According to r2SCAN, the cobalt manganese germanide Co2MnGe (Fm-3m) has a formation energy of -0.27 eV per atom. Measurements on it find a formation enthalpy of -0.328 eV per atom (give or take 0.031, at 298 K, by direct synthesis calorimetry).

According to B3LYP, lacunar spinel GaNb4S8 has a formation energy of -1.16 eV per atom.

At the r2SCAN+D3 level, Li2O (dilithium oxide) (Fm-3m) shows a formation energy of -2.06 eV per atom. In experiments on Li2O (Fm-3m), the formation enthalpy is -599 kJ/mol (298 K).

At the revTPSS level, wolframite indium orthotantalate (P2/c) shows a formation energy of -2.35 eV per atom.

According to OFR2, AuSe (gold monoselenide) (C2/m) has a formation energy of -0.09 eV per atom. Experimentally, it has a formation enthalpy of -3.9 kJ/mol, or -0.02 eV/atom (β, 298 K).

At the RPBE level, L12 CrPt3 (Pm-3m) shows a formation energy of -0.27 eV per atom.

At the vdW-DF3-opt2 level, the Hf-Au compound HfAu2 (I4/mmm) shows a formation energy of -0.60 eV per atom.

According to BLYP, the dysprosium copper germanide DyCuGe (P63mc) has a formation energy of -0.64 eV per atom.

At the BEEF-vdW level, Ca12Al14O33 (dodecacalcium hepta-aluminate) (I-4) shows a formation energy of -3.10 eV per atom. In the lab, Ca12Al14O33 (I-43d) shows a formation enthalpy of -4617 kcal/mol (298 K).

At the r2SCAN+D3 level, Cu2CdSiS4 (Pmn21) shows a formation energy of -0.64 eV per atom.

According to PBE0, Tl2TeI6 (P21/c) has a formation energy of -0.43 eV per atom.

According to LDA, alpha-Bi2O2(SeO3) has a formation energy of -1.38 eV per atom. Experimentally, it has a formation enthalpy of -902.5 kJ/mol (298.15 K, determinations scatter widely, none recommended, solution calorimetry).